{"compound": "Hf6CO", "space_group": "P312, No. 149", "method": "PBEsol", "crystallographic density Dx [g/cc]": 13.26, "mean nearest-neighbor separation [Å]": 2.225, "a [Å]": 5.535, "lattice constant c [Å]": 5.187, "avg. NN distance at the Hf site (2 neighbors) [Å]": 2.233}
{"compound": "wurtzite InSb", "method": "PBE", "crystallographic density Dx [g/cc]": 5.381, "mean nearest-neighbor separation [Å]": 2.870, "a [Å]": 4.679, "lattice constant c [Å]": 7.700, "avg. NN distance at the Sb site (4 neighbors) [Å]": 2.873, "lab value": "InSb (P63mc): a = 4.571, c = 7.522 Å (nanostructure, X-ray diffraction); InSb (zincblende, F-43m): density = 5.8 g/cm³ (300 K)"}
{"compound": "ZnB4Pb", "space_group": "Pmmm, No. 47", "method": "PBEsol", "crystallographic density Dx [g/cc]": 7.695, "mean nearest-neighbor separation [Å]": 2.068, "a [Å]": 3.136, "b lattice parameter [Å]": 4.024, "lattice constant c [Å]": 5.399, "avg. NN distance at the Pb site (12 neighbors) [Å]": 2.730}
{"compound": "PbSnS3", "space_group": "R3m, No. 160", "method": "rev-vdW-DF2", "crystallographic density Dx [g/cc]": 5.716, "mean nearest-neighbor separation [Å]": 2.656, "a [Å]": 3.827, "lattice constant c [Å]": 29.00, "avg. 1NN shell distance (S site) [Å]": 2.860, "lab value": "PbSnS3 (orthorhombic, Pnma): density = 5.96 g/cm³"}
{"compound": "L21 TbAu2In", "method": "PBE", "crystallographic density Dx [g/cc]": 12.70, "mean nearest-neighbor separation [Å]": 3.049, "a [Å]": 7.042, "avg. NN distance at the Tb site (8 neighbors) [Å]": 3.049, "lab value": "a = 6.913 Å (Heusler type, 298 K, cubic cell doubled relative to CsCl cell)"}
{"compound": "TlI", "space_group": "Fm-3m, No. 225", "method": "r2SCAN+rVV10", "crystallographic density Dx [g/cc]": 6.504, "mean nearest-neighbor separation [Å]": 3.484, "a [Å]": 6.968, "min. NN distance for Tl [Å]": 3.484, "lab value": "TlI (Cmcm): density = 7.1 g/cm³ (298 K)"}
{"compound": "Bi2PCl", "space_group": "P3m1, No. 156", "method": "rev-vdW-DF2", "crystallographic density Dx [g/cc]": 7.152, "mean nearest-neighbor separation [Å]": 2.868, "a [Å]": 4.173, "lattice constant c [Å]": 22.37, "avg. 1NN shell distance (Bi site) [Å]": 2.888}
{"compound": "ZnHfO3", "space_group": "R3c, No. 161", "method": "PBEsol", "crystallographic density Dx [g/cc]": 8.442, "mean nearest-neighbor separation [Å]": 2.000, "a [Å]": 5.274, "lattice constant c [Å]": 14.30, "avg. NN distance at the Hf site (6 neighbors) [Å]": 2.085}
{"compound": "Ca2ZnO2Cl2", "space_group": "I4/mmm, No. 139", "method": "PBEsol", "crystallographic density Dx [g/cc]": 3.671, "mean nearest-neighbor separation [Å]": 2.314, "a [Å]": 3.950, "lattice constant c [Å]": 14.40, "avg. NN distance at the Zn site (4 neighbors) [Å]": 1.975}
{"compound": "PbAl2TiO6", "space_group": "I-42m", "method": "PBE", "crystallographic density Dx [g/cc]": 6.475, "mean nearest-neighbor separation [Å]": 1.986, "a [Å]": 5.309, "lattice constant c [Å]": 7.372, "avg. NN distance at the Pb site (20 neighbors) [Å]": 2.906}
{"compound": "SrInMnO4", "space_group": "I4mm, No. 107", "method": "r²SCAN", "remark": "not the ground state", "crystallographic density Dx [g/cc]": 6.106, "mean nearest-neighbor separation [Å]": 2.032, "a [Å]": 3.813, "lattice constant c [Å]": 12.02, "avg. NN distance at the Mn site (6 neighbors) [Å]": 1.959}
{"compound": "Cs4CdPb3Br12", "space_group": "Im-3m, No. 229", "system": "biaxial ε∥ = +2.4%, (001) plane", "method": "r²SCAN", "crystallographic density Dx [g/cc]": 4.462, "mean nearest-neighbor separation [Å]": 3.148, "smallest first-neighbour distance of cesium [Å]": 4.161, "distance from cesium to the furthest atom in its first coordination sphere [Å]": 4.230, "εzz (z normal to the (001) plane) [%]": -0.870}
{"compound": "Al2PbSnO6", "space_group": "P4/mmm, No. 123", "method": "PBEsol", "crystallographic density Dx [g/cc]": 5.796, "mean nearest-neighbor separation [Å]": 2.170, "a [Å]": 4.079, "lattice constant c [Å]": 8.195, "avg. NN distance at the Al site (12 neighbors) [Å]": 2.890}
{"compound": "AsS", "space_group": "Fm-3m, No. 225", "method": "PBE", "crystallographic density Dx [g/cc]": 4.609, "mean nearest-neighbor separation [Å]": 2.681, "a [Å]": 5.362, "avg. NN distance at the S site (6 neighbors) [Å]": 2.681, "lab value": "AsS (α, monoclinic, P21/c): density = 3.506 g/cm³"}
{"compound": "In3AlN2P2", "space_group": "P3m1", "method": "PBEsol", "crystallographic density Dx [g/cc]": 5.137, "mean nearest-neighbor separation [Å]": 2.203, "a [Å]": 3.730, "lattice constant c [Å]": 12.38, "avg. 1NN shell distance (In site) [Å]": 2.335}
{"compound": "TiO2", "space_group": "P6222", "method": "r²SCAN", "crystallographic density Dx [g/cc]": 2.245, "mean nearest-neighbor separation [Å]": 1.808, "a [Å]": 5.710, "lattice constant c [Å]": 6.274, "avg. NN distance at the Ti site (4 neighbors) [Å]": 1.808, "lab value": "TiO2 (phase not stated): density = 4.2 g/cm³ (300 K)"}
{"compound": "LuLaSn6", "space_group": "P4/mmm, No. 123", "method": "PBE", "crystallographic density Dx [g/cc]": 7.938, "mean nearest-neighbor separation [Å]": 3.312, "a [Å]": 4.773, "lattice constant c [Å]": 9.421, "avg. NN distance at the La site (12 neighbors) [Å]": 3.402}
{"compound": "TaCrP8", "space_group": "C2, No. 5", "method": "PBEsol", "crystallographic density Dx [g/cc]": 5.047, "mean nearest-neighbor separation [Å]": 2.236, "a [Å]": 5.274, "b lattice parameter [Å]": 11.03, "lattice constant c [Å]": 5.813, "angle between the a and c axes of the conventional cell [degrees]": 110.6}
{"compound": "ReFe9", "space_group": "P-6m2", "method": "LDA", "crystallographic density Dx [g/cc]": 11.23, "mean nearest-neighbor separation [Å]": 2.366, "a [Å]": 2.475, "lattice constant c [Å]": 19.20, "avg. NN distance at the Fe site (12 neighbors) [Å]": 2.426}
{"compound": "RbHSO4", "space_group": "P2_1/c, No. 14", "method": "PBEsol", "crystallographic density Dx [g/cc]": 2.958, "mean nearest-neighbor separation [Å]": 1.539, "a [Å]": 7.811, "b lattice parameter [Å]": 5.699, "lattice constant c [Å]": 10.66, "angle between the a and c axes of the conventional cell [degrees]": 120.2, "lab value": "density = 2.89 g/cm³ (298 K)"}
{"compound": "LiGaS2", "space_group": "R-3m, No. 166", "method": "PBEsol", "crystallographic density Dx [g/cc]": 3.626, "mean nearest-neighbor separation [Å]": 2.492, "a [Å]": 3.516, "lattice constant c [Å]": 18.07, "avg. NN distance at the Ga site (6 neighbors) [Å]": 2.454, "lab value": "LiGaS2 (Pna21): density = 2.94 g/cm³ (calculated X-ray density)"}
{"compound": "K3MoBr6", "space_group": "Fm-3m", "method": "PBEsol", "crystallographic density Dx [g/cc]": 3.304, "mean nearest-neighbor separation [Å]": 2.885, "a [Å]": 11.17, "avg. 1NN shell distance (Br site) [Å]": 2.560}
{"compound": "RePtNiGa", "space_group": "F-43m", "method": "PBE", "remark": "not the ground state", "crystallographic density Dx [g/cc]": 14.77, "mean nearest-neighbor separation [Å]": 2.650, "a [Å]": 6.120, "avg. NN distance at the Re site (8 neighbors) [Å]": 2.650}
{"compound": "AuVO2", "space_group": "R-3m", "method": "PBEsol", "remark": "doubtful", "crystallographic density Dx [g/cc]": 8.911, "mean nearest-neighbor separation [Å]": 2.131, "a [Å]": 2.761, "lattice constant c [Å]": 23.70, "avg. NN distance at the V site (6 neighbors) [Å]": 1.921}